Simulation summary

formula & space group & case & theory & remark & result & observed \\
\hline
tetragonal Tl$_4$SbPBi$_2$ & I$\bar{4}$, tetragonal & - & DFT-PBEsol & without LO-TO splitting & top zone-centre optical mode 254 cm^-1 & - \\
OsRuP4 & P2/m & - & DFT-PBEsol & - & frequency of the lowest Γ-point optical mode (negative values denote imaginary frequencies) 174.6 cm^-1 & - \\
trigonal intermetallic MgIr$_2$Sn$_2$ & P$\bar{3}$m1, trigonal & - & DFT-r2SCAN & - & formation energy from the elements -0.34 eV atom⁻¹ & - \\
tetragonal Y$_2$NBi & P4/nmm, tetragonal & - & DFT (LDA) & - & DOS within ~0.2 eV of E$_F$ 0.106 states/eV per atom & - \\
CsRbH2Se2 & Pm & - & DFT-r2SCAN & - & directional harmonic mean hole mass ⟨1/m$_h$*⟩⁻¹ 1.005 m0 & - \\
orthorhombic Mg$_2$AlNO$_2$ & Cmc2$_1$, orthorhombic & - & r²SCAN+D3(BJ) & - & V/N 11.3 Å^3/atom & - \\
orthorhombic Nb$_2$CuSi$_2$ (niobium copper silicide) & Immm, orthorhombic & - & DFT-HSE06 & - & DOS within ~0.2 eV of E$_F$ 0.354 states/eV per atom; Voigt–Reuss–Hill shear modulus 113.1 GPa; VRH-averaged elastic modulus E 285.1 GPa; Poisson's ratio (Voigt–Reuss–Hill average) 0.260; longitudinal acoustic velocity (polycrystalline average) 7.052 km s⁻¹; aggregate shear-wave velocity V$_S$ 4.015 km s⁻¹ & - \\
rhombohedral CdZn$_3$O$_4$ (cadmium zinc oxide) & R3m, rhombohedral & (11$\bar{2}$0) plane strained biaxially by -2.4% & DFT-r2SCAN & - & V/N 12.5 Å^3/atom & - \\
orthorhombic K$_2$Na$_4$BiAs (potassium sodium bismuth arsenide) & Pmm2, orthorhombic & - & DFT-HSE06 & - & frequency of the lowest Γ-point optical mode (negative values denote imaginary frequencies) 42.56 cm^-1 & - \\
orthorhombic ZnHOF & Pmn2$_1$, orthorhombic & - & DFT (LDA) & - & V/N 8.6 Å^3/atom & ZnHOF (Pnma): volume 9.38 Å³/atom (diffraction) \\
SbRh3 & Pm-3m & -2.4% biaxial strain in the (001) plane & OFR2 & - & DOS within ~0.2 eV of E$_F$ 0.539 states/eV per atom; average electron speed at the Fermi level 3.495 10⁵ m/s; strain energy 20.96 meV/atom; half-trace of the in-plane stress tensor (compression negative) -9.410 GPa & - \\
cubic SiSe$_2$ & Pa$\bar{3}$, cubic & - & HSE06+D3(BJ) & - & V/N 18.0 Å^3/atom & SiSe2 (Ibam): volume 28.28 Å³/atom (diffraction) \\
rhombohedral Pb$_4$GeCSn$_2$ & R3m, rhombohedral & - & DFT-HSE06 & - & incompressibility 36 GPa & - \\
tetragonal Au$_4$SnSb (gold tin antimonide) & P4mm, tetragonal & - & DFT-PBEsol & - & DOS within ~0.2 eV of E$_F$ 0.346 states/eV per atom; orientationally averaged unscreened plasma frequency 5.756 eV; Drude plasma frequency for light polarized in the basal plane 5.636 eV; c-axis unscreened plasma energy 5.988 eV; directionally averaged resistivity–mean free path product 13.19 10⁻¹⁶ Ω m²; basal-plane ρλ 13.37 10⁻¹⁶ Ω m² & - \\
tetragonal Mn$_3$PtN (manganese platinum nitride) & P$\bar{4}$m2, tetragonal & - & DFT-HSE06 & - & V/N 13.3 Å^3/atom & Mn3PtN (Pm-3m): volume 12.53 Å³/atom (diffraction) \\
YAu3P & P4mm & - & PET-OMat-S (machine-learned potential) & without LO-TO splitting & top zone-centre optical mode 280 cm^-1 & - \\